Computed values

* Na2CO3 (P63/mcm): PET-MAD-S 1.6 (machine-learned potential) volume 10.7 A^3/atom [measured: Na2CO3 (C2/m): volume = 11.52 Å³/atom (diffraction)]
* orthorhombic Ca<sub>6</sub>Cu<sub>2</sub>AuBi<sub>3</sub> (Immm, #71): DFT-r2SCAN volume 26.8 A^3/atom
* tetragonal LaAgGa<sub>6</sub> (P4/mmm, #123): optB88-vdW volume 20.8 A^3/atom
* TiRhIrIn (F-43m): PET-OMAD-S (machine-learned potential) volume 15.4 A^3/atom